## ZnBa2AsP in Ima2, no. 46
MS1 results
volume per atom: 29.9 Å3/atom

## ordered Hg0.5Zn0.5Se in Cm, no. 8
r2SCAN+SOC results
direction-averaged hole mass mh (harmonic mean): 0.086 m₀

## SrAg2S2 in I41/amd
HSE06 results
volume per atom: 24.3 Å3/atom

## FeMo5Ge2 in P-4m2
PET-OMat-S (machine-learned potential) results
polycrystalline transverse sound velocity: 3.089 km/s
elastic Debye temperature θD: 420.8 K

## GaZnLa in P6_3/mmc, no. 194
PET-OMat-S (machine-learned potential) results
lowest ω_opt(Γ) (< 0 if imaginary): -82.43 cm^-1

## Ti3Mo2 in R-3m, +2% biaxial strain in the (0001) plane
r2SCAN results
mean density of states in a window of roughly ±0.2 eV centred on EF: 1.193 states/eV per atom
energy difference ΔE with respect to the unstrained lattice: 11.59 meV/atom
average in-plane stress (σxx + σyy)/2 (tensile > 0): 5.524 GPa

## Zn2CdMgSe4 in P3m1, no. 156
B3PW91 results
calculated minimum vertical band gap: 2.328 eV

## fcc calcium metal in Fm-3m, no. 225
r2SCAN results
λep: 0.129
electron MFP at 300 K: 22.68 nm

## IrNbZr2 in Ama2, no. 40, same cell size and shape as Ta2NbIr
AM05 results
mean density of states in a window of roughly ±0.2 eV centred on EF: 0.843 states/eV per atom

## ordered Zn0.6Hg0.4Te in R3m, no. 160, same cell size and shape as Cd3Hg2Te5
r2SCAN results
nearest-neighbor distance averaged over all atoms: 2.787 angstrom
mean distance between the zinc site and the 4 closest atoms: 2.799 angstrom

## AuTa4 in Fmmm, no. 69
PET-OMAD-S (machine-learned potential) results
GH: 46.05 GPa
modulus of elasticity (Hill average): 127.7 GPa
Hill-averaged Poisson ratio: 0.386
longitudinal sound velocity vl (polycrystalline): 3.759 km/s
polycrystalline transverse sound velocity: 1.620 km/s
elastic Debye temperature θD: 210.2 K

## InLiCs2F6 in P-3m1, no. 164, shear strain of +1.5% between the [11-20] and [0001] directions
PET-OMAD-S (machine-learned potential) results
energy difference ΔE with respect to the unstrained lattice: 0.058 meV/atom
shear stress σs: 0.071 GPa

## ZrTaSi4 in Cm, no. 8
PBEsol results
lowest ω_opt(Γ) (< 0 if imaginary): 54.22 cm^-1

## SnMgPb2Te4 in R3m, no. 160, +1% (11-20) biaxial strain
PBEsol results
calculated Eg: 0.29 eV

## GeS2 in P42/nmc
PET-OMAD-S+D3(BJ) (machine-learned potential) results
volume per atom: 20.5 Å3/atom
experiment: GeS2 (I-42d): volume 22.88 Å³/atom (diffraction)

## niobium diarsenide in C2/m, no. 12
r2SCAN results
lattice constant a: 9.374 angstrom
b: 3.418 angstrom
lattice parameter c: 7.839 angstrom
mass density: 7.376 g/cm3
nearest-neighbor distance averaged over all atoms: 2.609 angstrom
conventional unit cell angle β: 119.5 deg
experiment: a = 9.354, b = 3.381, c = 7.799 Å (on the paper's own axes), density 7.41 g/cm³ (monoclinic)